DFT results

Formula & Symmetry & System & Functional & Remark & Net moment [μB/atom] & observed \\
\hline
monoclinic Ca3MnO4 & #12 & +0.5% biaxial strain in the (010) plane & DFT (PBEsol) & - & 0.62 & - \\
rhombohedral NiAu & #166 & - & RPBE & - & 0.22 & - \\
monoclinic Co8Si3Ge & #6 & +0.5% biaxial strain in the (001) plane & DFT (PBE) & - & 0.27 & - \\
trigonal CdMn3Te4 & #164 & at 6 GPa & r2SCAN meta-GGA & - & 0.62 & - \\
tetragonal CaMnAsBi & #119 & on the lattice of BaMnAsBi & DFT (PBE) & - & 0.00 & - \\
orthorhombic FeCoPdNi & #47 & - & DFT (PBE) & - & 1.39 & FeCoPdNi (alloy, Fm-3m): saturation moment per atom 1.453 μB (50 K, isothermal magnetization) \\
tetragonal FePt6Si & #123 & - & DFT (PBEsol) & - & 0.00 & - \\
half-Heusler MnAuSb & - & - & vdW-DF-cx & not the ground state & 1.54 & - \\
hexagonal Hf2Cr3Ir & #194 & - & DFT (PBE) & - & 0.00 & - \\
Mn3Fe5 & Cmm2 & at 9 GPa & DFT (PBEsol) & - & 1.53 & - \\
NiClI & - & sheet, +1% biaxial strain in its plane & HSE03 & - & 0.67 & - \\
trigonal WVS3Se & #156 & - & r2SCAN meta-GGA & - & 0.16 & - \\
LiFePO4 & Fdd2 & - & DFT (PBEsol) & - & 0.57 & LiFePO4 (orthorhombic olivine, Pnma): saturation moment per atom 0.6286 μB (single crystal, in a saturating field, 5 K, pulsed-field magnetization) \\
pyrophanite (manganese metatitanate) & - & +2.25% shear strain between [1-100] and [11-20] & DFT (PBE) & - & 0.00 & - \\
hexagonal Hf3Ti2Ga3 & #193 & - & DFT (PBE) & - & 0.08 & - \\
Mo2RhCoAl4 & R-3m & at 12 GPa & r2SCAN+rVV10 & doubtful & 0.52 & - \\